First-principles data

## NdPt4Ge12 in Im-3
r²SCAN results
volume: 19 Å³ per atom

## Co2ThSi2 in No. 139, (001) slab
PET-MAD results
adsorption energy of whole N2 by a learned potential, which relaxed the structures: -1.72 eV

## Y5La4Ba in No. 194, spin polarization neglected
GGA-PBE results
density: 5.24 g/cm³
cohesive energy: 3.94 eV/atom
states at Fermi level: 1.45 per eV per atom

## zinc chloride in No. 137
rev-vdW-DF2 results
volume: 24 Å³ per atom
experiment: ZnCl2 (P21/c): volume = 25.33 Å³/atom (diffraction)

## GaNaTe2 in No. 122
r2SCAN+rVV10 results
volume: 33 Å³ per atom

## ZnTe doped to 10^20.2 cm⁻³ with phosphorus, grown at 1000 °C in 10^−1 bar of hydrogen with the anion chemical potential a fraction 0.3 of the way from the anion-poor to the anion-rich limit, and subsequently annealed at 500 °C
VASP (PBEsol with hybrid band edges) results
log10 of the holes per cm³: 20.07
log10 of the solubility per cm³: 19.32
supersaturation: 0.434 eV

## CrVO5 in P4/n
r2SCAN+U results
density: 3.45 g/cm³

## Ru: the Ru(0001) surface with 1 O and 2 H added, structure a38666
r²SCAN results
energy from the start: -0.28 eV

## Hg knocked out of InAs at −2% strain
VASP (LDA) results
displacement threshold: 7.22 eV
barrier against return: 0.333 eV
pair's relaxation volume: -19.8 Å³

## Pt on Ru(0001) at 10000 Pa and 180 °C
Our DFT code (PBE) results
remark: counted from water less hydrogen
energy of adsorbed O: 1.87 eV

## Nd3N2SeBr in No. 62
r2SCAN+rVV10 results
density: 6.04 g/cm³
energy above competing phases: 97 meV/atom

## scandium oxysulfide in No. 194, (0001) slab
band alignment in G0W0 (on r2SCAN's bands) results
ionisation energy by G0W0: 6.43 eV
electron affinity by G0W0 at the most stable face: 2.55 eV

## BiLaGeO6 in No. 149
r2SCAN+rVV10 results
calculated band gap: 2.6 eV

## lithium metaborate in No. 122
r2SCAN+rVV10 results
volume: 7 Å³ per atom
experiment: LiBO2 (P21/c): volume = 9.26 Å³/atom (diffraction)

## ThB in No. 225
r2SCAN+rVV10 results
formation energy: 0.1 eV per atom

## GaSb, doped with 10^19.95 cm⁻³ Zn, grown at 700 °C with anion share 1 and 10^−3 bar of hydrogen, annealed at 500 °C
VASP (PBEsol with hybrid band edges) results
remark: in holes, at the solubility limit
log10 of the doping limit per cm³: 20.49

## Sn2AuPd in No. 58
r²SCAN results
net magnetic moment: 0.0 μB per atom

## α-germanium monosulfide, orbitals: Ge S
r2SCAN+D4 results
calculated excess of a free layer's least direct gap over its band gap: 0.00 eV
depth of a free layer's highest filled level below the vacuum's: 5.32 eV
step in the vacuum level across a free layer: 0.00 eV
calculated excess of a free layer's band gap over the crystal's: 0.68 eV
net moment of a free layer: 0 μB per nm²

## Pd6Sr2Sb in No. 12
r²SCAN results
formation energy: -0.6 eV per atom

## ordered K0.2Na0.8Cl in No. 166
a fit to the RPA's screening (on r2SCAN's bands) results
inverse range of the screening: 1.26 Å⁻¹

## AgPd2Cs in No. 166
r²SCAN results
density: 8.45 g/cm³
cohesive energy: 2.87 eV/atom
states at Fermi level: 0.43 per eV per atom

## Rb3SbTe4 in No. 1
r2SCAN+rVV10 results
volume: 41 Å³ per atom

## TiCuLa3S7 in No. 173
r²SCAN results
density: 4.51 g/cm³
energy above competing phases: -27 meV/atom
cohesive energy: 5.45 eV/atom

## ZrAl6 in Cmmm
GGA-PBEsol results
density: 3.60 g/cm³
states at Fermi level: 0.37 per eV per atom